Computed values

Crystal  Symmetry  Functional  Volume [Å3/atom]  observed
CdZn3O4  P3m1  r²SCANh  12.7  -
ilmenite-type TiSnO3  R-3  HSE06+D3  14.6  -
Sc12Co6Al  Im-3  DFT (r2SCAN)  18.9  -
copper(I) telluride (Cu2Te)  P-3m1  hybrid DFT (HSE06)  21.1  -
spinel MgRh2O4  Fd-3m  r²SCAN+U  11.2  volume = 11.08 Å³/atom (diffraction)
Al3BN4  Cm  hybrid DFT (HSE06)  9.2  -
SrLaZnRuO6  F-43m  DFT (r2SCAN)  12.3  -
LaWBO6  P21  DFT (r2SCAN)  12.8  -
TaCoNi2  Pmmn  DFT (r2SCAN)  12.0  -
Al2SiTe  I-42d  HSEsol  25.9  -
PbGeO4  I-4  DFT (r2SCAN)  18.7  -
K3GaO3  C2/m  hybrid DFT (HSE06)  18.0  -
Ca2HfO4  Pbam  DFT (r2SCAN)  13.1  -
Mg2Pb2AsP3  C2  r²SCAN+rVV10  26.8  -
Mo11Cr5  Pm  DFT (r2SCAN)  14.8  -
Zr4CuAl  P-6m2  DFT (r2SCAN)  19.9  -
SbAs3Se6  P-1  vdW-DF-cx  24.9  -
calcium arsenate (Ca3(AsO4)2)  P21/c  r²SCAN+rVV10  14.5  -
ScRe2  P63/mmc  DFT (r2SCAN)  17.1  volume = 17.23 Å³/atom (diffraction)
ordered In0.5Ga1.5O3  Cm  hybrid DFT (HSE06)  11.8  -
AgCuCdSiTe4  I-4  HSE06+D3  28.3  -
Li2VOF4  Cmcm  r²SCAN+U  11.2  -
tetragonal calcium titanate  I4/mcm  DFT (r2SCAN)  11.2  volume = 11.76 Å³/atom (298 K, diffraction)
rhombohedral iron(III) fluoride  -  r²SCAN+rVV10  12.1  volume = 12.98 Å³/atom (diffraction)
PtAu  R-3m  r²SCAN+rVV10  16.1  -
RbNbO3  P4mm  HSEsol  15.9  RbNbO3 (P-1): volume = 17.24 Å³/atom (diffraction)
cesium lead iodide (CsPbI3)  Pnma  HSE06+D3  42.7  volume = 44.51 Å³/atom (295 K, diffraction)
K2VTe3O12  R-3m  DFT (r2SCAN)  14.0  -
La2CdO4  Fd-3m  DFT (r2SCAN)  18.2  -
Fe3Ni2  I4/mmm  DFT (r2SCAN)  11.3  -
YPd2Si2  I4/mmm  DFT (PBEsol)  16.6  -
zirconium monosulfide (ZrS)  P4/nmm  DFT (r2SCAN)  18.0  volume = 19.88 Å³/atom (diffraction)